Calculated properties

crystal  space group  case  functional  volume [Å³ per atom]  observed
Zr₀.₇₅Ta₂.₂₅AlC₂  #194  substitutionally disordered alloy  r2SCAN meta-GGA  13.8  -
Ta₂V₀.₇₅Ni₀.₂₅O₆  #136  substitutionally disordered alloy  r²SCAN+U  11.5  -
apatite-type Ba₂La₃Si₃O₁₂F  -  -  r2SCAN meta-GGA  15.1  -
Ta₂GaC MAX phase  -  -  r2SCAN meta-GGA  14.2  -
niobium tetratelluride (NbTe₄)  #124  -  r²SCAN+rVV10  29.4  volume 28.88 Å³/atom (diffraction)
SrMn₇O₁₂  #204  -  r2SCAN meta-GGA  10.1  -
CrSnO₄  #65  -  r2SCAN meta-GGA  10.8  -
Mg0.5Zn0.5SiP2  I-42d  random alloy  r2SCAN meta-GGA  19.9  -
Co₀.₂₅Ni₀.₇₅Ta₂O₆  #136  substitutionally disordered alloy  r²SCAN+U  11.4  -
diyttrium carbide (Y₂C)  #164  -  r²SCAN+rVV10  23.2  Y2C (R-3m): volume 22.71 Å³/atom (diffraction)
La₃Ir₀.₇₅Nb₀.₂₅O₇  #63  substitutionally disordered alloy  r2SCAN meta-GGA  14.7  -
GdGa₀.₆₂₅Ti₀.₃₇₅O₃  #62  substitutionally disordered alloy  r²SCAN+U  11.5  -